Computed values

Task: estimate the PBE result for Zn5MnO6 (space group P3m1) (uniaxially strained by +3% along [11-20]).
Answer: net moment 0.41 μB per atom

Q: What does PBE+U give for Fe4EuGe2 (space group P42/mnm)?
A: The net moment is 0.27 μB per atom.

Q: What does HSE06 give for VMoN2 (space group P4/mmm) (on the lattice of HfMoN2) (remark: doubtful)?
A: The net moment is 0.05 μB per atom.

Task: estimate the LDA result for MnAg2Si (space group Fm-3m).
Answer: net moment 0.98 μB per atom

Task: estimate the PBEsol result for TiPt2Co2Ge (space group P-6m2).
Answer: net moment 0.30 μB per atom

Q: What does PBEsol give for nickel chromite (NiCr2O4) (space group Fd-3m) (uniaxial [001] strain of -2.25%, laterally clamped)?
A: The net moment is 0.57 μB per atom.
In experiments on unstrained NiCr2O4 (spinel, Fd-3m), the saturation moment per atom is 0.043 μB.

Q: What does LDA+U give for MnCuO2 (space group P-1)?
A: The net moment is 0.00 μB per atom.

Task: estimate the LDA result for hcp cobalt (space group P63/mmc).
Answer: net moment 1.54 μB per atom
Experiment gives Co (P63/mmc) a saturation moment per atom of 1.7 μB (hcp).

Task: estimate the PBEsol result for CrInF4 (space group P-43m).
Answer: net moment 0.50 μB per atom

Task: estimate the PBEsol result for Ni2CoFe (space group R-3m) (biaxially strained by -1.5% in the (0001) plane).
Answer: net moment 1.35 μB per atom

Q: What does r²SCAN give for FeMn2AsO7 (space group Cm)?
A: The net moment is 1.18 μB per atom.

Q: What does r²SCAN give for MnKCsO3 (space group Cmcm)?
A: The net moment is 0.00 μB per atom.

Q: What does LDA give for NbTa2VO8 (space group Cmm2) (biaxially strained by +2% in the (001) plane)?
A: The net moment is 0.23 μB per atom.

Task: estimate the PBEsol result for FeGaO3 (space group R3c) (using the InFeO3 cell parameters).
Answer: net moment 1.00 μB per atom
Measurements on unstrained FeGaO3 (orthorhombic Pc2_1n, Pna21) find a saturation moment per atom of 0.09 μB (ceramic, 5 K, vibrating sample magnetometry).

Q: What does vdW-DF-cx give for VCrTe4 (space group P2/m) (sheared by +3.6% between the [010] and [001] axes)?
A: The net moment is 0.61 μB per atom.

Q: What does LDA give for TaTiO4 (space group Cmmm) ((100) plane strained biaxially by +1%, remaining dimensions unchanged)?
A: The net moment is 0.06 μB per atom.

Task: estimate the PBE+U result for MnInNa2F8 (space group Cmcm).
Answer: net moment 0.33 μB per atom

Task: estimate the AM05 result for NaNiO2 (space group P21/c) (+2% biaxial strain in the (001) plane).
Answer: net moment 0.25 μB per atom

Task: estimate the PBEsol result for NiVSi (space group F-43m).
Answer: net moment 0.29 μB per atom

Task: estimate the PBE result for Ti4CrAs (space group P4/mcc).
Answer: net moment 0.00 μB per atom

Q: What does mBJ give for AlSbFe2O6 (space group R3)?
A: The net moment is 0.00 μB per atom.

Task: estimate the r2SCAN+rVV10 result for rhenium hexachloride (ReCl6) (space group R-3).
Answer: net moment 0.14 μB per atom

Task: estimate the PBE result for MnNi (space group Amm2).
Answer: net moment 0.00 μB per atom

Q: What does PBE give for InAuMnZr (space group P4mm) (biaxially strained by +3% in the (110) plane)?
A: The net moment is 0.76 μB per atom.

Task: estimate the PBE+U result for V2BiTl3O8 (space group P-3m1).
Answer: net moment 0.00 μB per atom

Q: What does PBE give for CoPdB (space group Fdd2)?
A: The net moment is 0.00 μB per atom.

Task: estimate the PBE result for Cd2Re2O7 (space group Fd-3m).
Answer: net moment 0.12 μB per atom

Task: estimate the rev-vdW-DF2 result for TaCrTe4 (space group P2/m) (ferromagnetic (010) sheets with alternating magnetization).
Answer: net moment 0.00 μB per atom

Q: What does PBEsol give for FeNa2O3 (space group Cmc21) (biaxially strained by +1% in the (001) plane)?
A: The net moment is 0.00 μB per atom.

Task: estimate the PBE+U result for VIr2RuO8 (space group Cmm2).
Answer: net moment 0.02 μB per atom

Task: estimate the PBE+U result for Mn3Ag2Y2O10 (space group I4/mmm).
Answer: net moment 0.53 μB per atom

Q: What does PBE+U give for V2FeP2O10 (space group P21/c)?
A: The net moment is 0.40 μB per atom.